Simulation summary

Within PBEsol, Sn2SiGe5C2 (space group #8) (under biaxial strain of +1% in the (001) plane) is found to have an atomic volume of 19.7 Å³ per atom.
CuFeBr2I2 (space group #1) (under biaxial strain of -1% in the (001) plane) was studied in HSE06, where its atomic volume equals 36.4 Å³ per atom.
Within PET-OMat-S (machine-learned potential), CaPd4In2Sn (space group R-3m) is found to have an atomic volume of 19.1 Å³ per atom.
Within r2SCAN+SOC, Y5CSe4 (space group #87) is found to have an atomic volume of 22.6 Å³ per atom.
rock-salt GaN (under biaxial strain of -0.75% in the (110) plane) was studied in r2SCAN+rVV10, where its atomic volume equals 9.2 Å³ per atom. When unstrained GaN (P63mc) is measured, the volume is 11.52 Å³/atom (diffraction).
Hg2STe (space group #26) was studied in PBEsol, where its atomic volume equals 29.8 Å³ per atom.
Within r²SCAN, LiPtPd2 (space group #123) is found to have an atomic volume of 14.2 Å³ per atom.
Within MACE-MPA-0 (machine-learned potential), IrCo2Ni2 (space group P4/n) is found to have an atomic volume of 11.8 Å³ per atom.
In7Sn2 (space group #162) was studied in MACE-MPA-0 (machine-learned potential), where its atomic volume equals 27.4 Å³ per atom.
Within PET-OMat-S (machine-learned potential), famatinite-type Cu3SbSe4 ([001] axis strained uniaxially by +2%) is found to have an atomic volume of 23.4 Å³ per atom. Experiment gives unstrained Cu3SbSe4 (I-42m) a volume of 22.59 Å³/atom (diffraction).
Ca2HfTiO6 (space group #124) was studied in MACE-MPA-0+D3(BJ) (machine-learned potential), where its atomic volume equals 12.1 Å³ per atom.
Within SevenNet-0 (machine-learned potential), K2OsRuF12 (space group #5) is found to have an atomic volume of 19.8 Å³ per atom.
L21 MnNi2Sb ([001] axis strained uniaxially by -1%) was studied in PBEsol, where its atomic volume equals 13.3 Å³ per atom. Measurements on unstrained MnNi2Sb (Fm-3m) find a volume of 13.50 Å³/atom (diffraction).
Rh3ReAs4 (space group Pm) (-1% biaxial strain in the (001) plane) was studied in PBEsol, where its atomic volume equals 15.2 Å³ per atom.
Within rVV10, Nb2Br7Cl (space group Cm) is found to have an atomic volume of 28.4 Å³ per atom.
Within MACE-MPA-0 (machine-learned potential), PdNi7Ge4 (space group P-3m1) is found to have an atomic volume of 12.3 Å³ per atom.
Cs5LiSbAs (space group R3m) was studied in HSE06, where its atomic volume equals 44.3 Å³ per atom.
gamma-Ge3N4 (space group #227) (under biaxial strain of -1.6% in the (110) plane) was studied in r²SCAN, where its atomic volume equals 9.7 Å³ per atom.
MgGaAlSe3Te (space group #1) was studied in r²SCAN, where its atomic volume equals 27.4 Å³ per atom.
Within r²SCAN, HfCo4Ge6 (space group #121) is found to have an atomic volume of 14.6 Å³ per atom.
Au4In3Sb (space group #47) was studied in r²SCAN, where its atomic volume equals 22.9 Å³ per atom.
Within SOGGA11, Nb6Mo5Pt (space group #71) is found to have an atomic volume of 16.5 Å³ per atom.
MoPt3Cu2 (space group #123) (under biaxial strain of -0.5% in the (001) plane) was studied in PET-OMAD-S (machine-learned potential), where its atomic volume equals 13.7 Å³ per atom.
Within HSE06, NaLi3H4Se4 (space group P2) is found to have an atomic volume of 20.0 Å³ per atom.
LiBi3O8 (space group #12) was studied in PBEsol, where its atomic volume equals 13.8 Å³ per atom.
Pd4AuAgSn4 (space group #6) was studied in MACE-MPA-0 (machine-learned potential), where its atomic volume equals 20.1 Å³ per atom.
Within WC, Sn3SeTe2 (space group #139) ([001] axis strained uniaxially by +1.5%) is found to have an atomic volume of 30.5 Å³ per atom.
Within r²SCAN, CoPt2Pd (space group P4/mmm) (spins parallel) is found to have an atomic volume of 14.2 Å³ per atom.
Within r²SCAN, Ta3HfO8 (space group Pmmm) is found to have an atomic volume of 10.4 Å³ per atom.
Pt5Al (space group P4/mmm) was studied in PET-OMat-S (machine-learned potential), where its atomic volume equals 15.2 Å³ per atom.
Within HSEsol+SOC, Nb2PtAl3 (space group #166) is found to have an atomic volume of 15.3 Å³ per atom.
Within r2SCAN+D3(BJ), Sc3SnP2 (space group #194) is found to have an atomic volume of 20.4 Å³ per atom.